## Sb₂Se₂Te (space group R3̄m), (0001) plane strained biaxially by -1%
HSE06@PBE results
theoretical band-gap energy: 0.5 eV

## LiSbTe₂ (space group C2/m)
DFT (PBEsol) results
theoretical band-gap energy: 0.5 eV

## AlBNSb (space group P3m1)
revTPSS results
theoretical band-gap energy: 0.0 eV

## Ta₅C₂N₃ (space group R3̄m)
DFT (PBEsol) results
theoretical band-gap energy: 0.0 eV

## cubic gallium mononitride, +3% strain along [111], no Poisson relaxation
HSE06@PBE results
theoretical band-gap energy: 2.4 eV
experimental value: unstrained GaN (zincblende, F-43m): band gap 3.3 eV (0 K, direct)

## SnGeSe2 (space group R-3m), -2.4% biaxial strain in the (0001) plane
hybrid DFT (HSE06) results
theoretical band-gap energy: 0.0 eV

## Ruddlesden-Popper MnSr₂O₄
DFT (r2SCAN) results
remark: not the ground state
theoretical band-gap energy: 0.4 eV

## Pb₃Ba (space group R3̄m), biaxially strained by -2.25% in the (0001) plane, cell otherwise fixed
DFT (PBEsol) results
theoretical band-gap energy: 0.0 eV
experimental value: unstrained Pb3Ba (R-3m): band gap 0 eV (a metal, no gap)

## VGaRb₄F₁₂ (space group P3̄m1)
hybrid DFT (HSE06) results
theoretical band-gap energy: 2.8 eV

## ordered Mg₀.₅Hg₀.₅Cl₂ (space group P4̄m2), P = 4 GPa
GW (G0W0@PBE) results
theoretical band-gap energy: 3.6 eV

## L12 Al₃Li, +1.5% strain along [111], no Poisson relaxation
DFT (PBEsol) results
theoretical band-gap energy: 0.0 eV

## SrPbGeO4 (space group P212121), +2.25% biaxial strain in the (010) plane, other dimensions held
DFT (PBE) results
remark: doubtful: the k-points may have missed a band edge, or a crossing of bands
theoretical band-gap energy: 3.5 eV

## CoMnV₂As₂ (space group R3m), (112̄0) plane strained biaxially by -4.5%
HSEsol results
theoretical band-gap energy: 0.9 eV

## ordered Mg₀.₅Zn₀.₅O (space group P4̄m2)
PBE+D3(BJ) results
theoretical band-gap energy: 2.0 eV
experimental value: Mg0.5Zn0.5O (alloy): band gap 4.5 eV (film, metastable solid solution)

## TaTiSiGe (space group Pmmm)
DFT (r2SCAN) results
theoretical band-gap energy: 0.0 eV

## ordered InSe₀.₅S₀.₅ (space group P6̄m2)
GW (G0W0@PBEsol) results
theoretical band-gap energy: 1.0 eV